Computed values

Calculations on monoclinic ordered NbAs0.25P0.75 [Cc] with PBE yield a cell parameter a of 9.558 Å, a b-axis lattice constant of 9.557 Å and a c lattice constant of 6.230 Å. Calculations on a Si atom occupying an As lattice site (site 2 of 4) in orthorhombic AlIn6As4Sb3 [Imm2] (12.5% Si doping) with LDA yield a cell parameter a of 4.309 Å, a b-axis lattice constant of 4.369 Å, a c lattice constant of 43.43 Å, an average distance from the dopant site to its 4 nearest neighbors of 2.557 Å and a change in cell volume per atom of -0.402 %. Calculations on cubic perovskite CsCdF3 [Pm-3m] with PBE yield a cell parameter a of 4.561 Å, a mass per unit volume of 5.290 g/cm³, a mean distance to the closest neighbouring atom of 2.470 Å and an avg. distance from Cs to its 12 NNs of 3.225 Å. When it is measured, a = 4.467 Å (cubic perovskite, 300 K, synchrotron powder x-ray diffraction) and the density is 5.639 g/cm³ (perovskite (cubic), 298 K, X-ray). With PBE+D3(BJ), we obtain for rhombohedral ordered GaTe0.5Se0.5 [R3m] a cell parameter a of 3.939 Å, a c lattice constant of 24.30 Å, a mass per unit volume of 5.278 g/cm³, a mean distance to the closest neighbouring atom of 2.517 Å and a mean interlayer spacing ⟨d⟩ of 8.100 Å. Calculations on a S atom occupying a N lattice site (next to 2 In and 4 Sc) in monoclinic ordered Sc0.5In0.5N [C2/m] (sublattice concentration 1/16) with PBEsol yield a cell parameter a of 10.81 Å, a b-axis lattice constant of 3.267 Å, a c lattice constant of 5.644 Å, an average distance from the dopant site to its 6 nearest neighbors of 2.491 Å and a change in cell volume per atom of 3.546 %. Calculations on orthorhombic NbZrP [Pnma] with PBEsol yield a cell parameter a of 6.832 Å, a b-axis lattice constant of 3.541 Å, a c lattice constant of 8.246 Å, a mass per unit volume of 7.162 g/cm³, a mean distance to the closest neighbouring atom of 2.584 Å and a shortest nearest-neighbor distance of 2.527 Å. In experiments on it, a = 6.89, b = 3.573, c = 8.358 Å (Guinier X-ray powder diffraction, on the paper's own axes). With PBE, we obtain for a two-dimensional structure of CrCl3 a cell parameter a of 6.044 Å and a vertical height h between the lowest and highest atoms of 2.677 Å. With PBE, we obtain for tetragonal ordered Zr0.5Ti0.5O2 [I-4m2] a cell parameter a of 3.919 Å, a c lattice constant of 10.25 Å, a mass per unit volume of 4.285 g/cm³, a mean distance to the closest neighbouring atom of 1.998 Å and a shortest nearest-neighbor distance of 1.985 Å. When Zr0.5Ti0.5O2 (orthorhombic, Pbcn) is measured, the density is 5.15 g/cm³ (theoretical density from unit cell). Calculations on tetragonal Cu3Pd [P4/mmm] (-2% biaxial strain in the (001) plane) with PBEsol yield a cell parameter a of 3.583 Å and a c lattice constant of 3.756 Å. Measurements on unstrained Cu3Pd (P4/mmm) find a = 3.697, c = 3.659 Å (diffraction). Calculations on Y2Sc3N5 [Immm] with r2SCAN yield a cell parameter a of 3.290 Å, a b-axis lattice constant of 4.695 Å and a c lattice constant of 16.53 Å. Calculations on Pb substituting for In in InBP2 [R3m] (1 in 7) with PBEsol yield a cell parameter a of 3.591 Å, a c lattice constant of 19.19 Å, an average distance from the dopant site to its 4 nearest neighbors of 2.595 Å and a change in cell volume per atom of -0.021 %. With PBE+D3(BJ), we obtain for an As atom occupying a Te lattice site (site 2 of 4) in trigonal ordered PtS0.25Se0.75Te [P3m1] (25% As doping) a cell parameter a of 3.851 Å, a c lattice constant of 19.35 Å, an average distance from the dopant site to its 3 nearest neighbors of 2.539 Å and a change in cell volume per atom of -2.992 %. Calculations on orthorhombic ordered NiGe0.5Si0.5 [Pmm2] with PBEsol yield a cell parameter a of 3.158 Å, a b-axis lattice constant of 3.223 Å, a c lattice constant of 4.756 Å, a mass per unit volume of 7.482 g/cm³, a mean distance to the closest neighbouring atom of 2.343 Å and a shortest nearest-neighbor distance of 2.313 Å. Calculations on zinc-blende CdTe with PBE yield a cell parameter a of 6.619 Å, a mass per unit volume of 5.497 g/cm³, a mean distance to the closest neighbouring atom of 2.866 Å and an avg. distance from Te to its 4 NNs of 2.866 Å. In experiments on CdTe (F-43m), a = 6.477 Å (cubic) and the density is 5.8569 g/cm³ (sphalerite, 298 K, X-ray density). With PBEsol, we obtain for a Cd atom occupying an Al lattice site in orthorhombic AlSb [Cmc21] (doped at 1 in 16, biaxially strained by +0.5% in the (11-20) plane) a cell parameter a of 4.332 Å, a b-axis lattice constant of 7.570 Å, a c lattice constant of 7.196 Å, an average distance from the dopant site to its 4 nearest neighbors of 2.764 Å and a change in cell volume per atom of -0.061 %. With PBE, we obtain for trigonal Sn2SiGe3 [P3m1] a cell parameter a of 4.216 Å and a c lattice constant of 21.20 Å.